r²SCAN+rVV10 gives K₂MnV₂O₇ in C2/c a ρ_calc of 3.39 g/cm^3, a signed distance to the hull of all other phases (positive above) of -3 meV/atom and a crystal binding energy relative to isolated atoms of 5.42 eV atom⁻¹.
r²SCAN+rVV10 gives Cs₃RbTe₃S₃ in P1 a compression modulus of 16 GPa.
DFT (r2SCAN) predicts that Sc₄Pt₄Sb₃Te in P4̄3m has a compression modulus of 114 GPa.
DFT (r2SCAN) predicts that AgScSe₂ in P3̄m1 has a formation energy from the elements of -1.28 eV atom⁻¹.
DFT (r2SCAN) gives ScCu₃Al₂ in P3̄m1 a formation energy from the elements of -0.32 eV atom⁻¹.
rev-vdW-DF2 gives SnAs₂S₂ in R3̄m a cell volume per atom of 22.9 Å³/atom.
hybrid DFT (HSE06) gives LiMgCuSn in F4̄3m a cell volume per atom of 16.7 Å³/atom.
DFT (r2SCAN) gives LiReC in F4̄3m a formation energy from the elements of 0.47 eV atom⁻¹.
r²SCAN, with independent particles gives Pd12O6BrCl11 in C2 (gap: own, wavelength: 193, period: 100, width: 30, height: 150) a film refractive index at 193 nm of 1.96 and an extinction coefficient k of the film at 193 nm of 0.67.
DD-r²SCANH predicts that beta-V₂O₅ in P2₁/m has a theoretical E_gap of 3.14 eV. As measured, V2O5 (orthorhombic, Pmmn) has a band gap of 2.24 eV (semiconducting state, below transition temperature).
PBE0 predicts that AlB₃O₆ in P6₃/m has a theoretical Eg^dir of 8.70 eV, a ρ_calc of 2.41 g/cm^3 and a signed distance to the hull of all other phases (positive above) of 38 meV/atom.
DFT (r2SCAN) predicts that Tb12P3Se10 in R3 (wavelength: 555, thickness: 200) has a red–green coordinate a* of 21, a b* of -18, a CIELAB chroma C*ab of 27, a solar absorption efficiency of a flat surface of 53 %, a light transmittance τv of a layer of thickness 200 nm under daylight illumination of 9 % and a width of the photon-energy range with indefinite permittivity of 0.00 eV.
hybrid DFT (HSE06) gives AtI in Cmc2₁ a theoretical E_gap of 1.16 eV.
r²SCAN+rVV10 predicts that 2H delafossite AuAlO₂ has a ρ_calc of 9.63 g/cm^3, a signed distance to the hull of all other phases (positive above) of 19 meV/atom and a crystal binding energy relative to isolated atoms of 5.44 eV atom⁻¹.
DFT (r2SCAN) gives Cs₂TiSnMo₂O₈(AsO₄)₂ in P1̄ a compression modulus of 19 GPa.
DFT (r2SCAN) predicts that SrRuO3 in C2/c has a magnetization M of 0.40 Bohr magnetons per atom. Experimentally, SrRuO3 (orthorhombic distorted perovskite (GdFeO3 type), Pnma) has a saturation moment per atom of 0.28 μB (high-field magnetization).
r²SCAN+rVV10 predicts that InSi₂P in P2₁ has a ρ_calc of 3.74 g/cm^3, a signed distance to the hull of all other phases (positive above) of 99 meV/atom and a crystal binding energy relative to isolated atoms of 4.03 eV atom⁻¹.
hybrid DFT (HSE06) predicts that Rb2In6As4Se in Fmm2 has a theoretical E_gap of 1.04 eV.
DFT (r2SCAN) predicts that Ta₉W in P4/m has a r2SCAN resistivity of a square wire of width 8 nm at 300 K of 20.1 uOhm cm.
DFT (r2SCAN) predicts that LaWB₄ in Pbam has a ρ_calc of 8.74 g/cm^3, a signed distance to the hull of all other phases (positive above) of 34 meV/atom and a crystal binding energy relative to isolated atoms of 6.60 eV atom⁻¹.
hybrid DFT (HSE06) predicts that CeTh4O10 in I4/mmm has a magnetization M of 0.00 Bohr magnetons per atom.
DFT (r2SCAN) gives HfTi3P4 in P3m1 a ρ_calc of 5.74 g/cm^3, a signed distance to the hull of all other phases (positive above) of 7 meV/atom, a crystal binding energy relative to isolated atoms of 5.58 eV atom⁻¹ and a DOS(EF) of 0.37 per eV per atom.
DD-RSH-CAM with spin-orbit coupling predicts that CsGe₂Br₅ in P1 has a theoretical minimum direct energy gap less the fundamental gap with the dielectric-dependent range-separated hybrid DD-RSH-CAM of 0.01 eV.
DFT (r2SCAN) gives the (103) surface of Pt4HgZn3 in P4/mmm a γ_surf of 1.33 J/m2.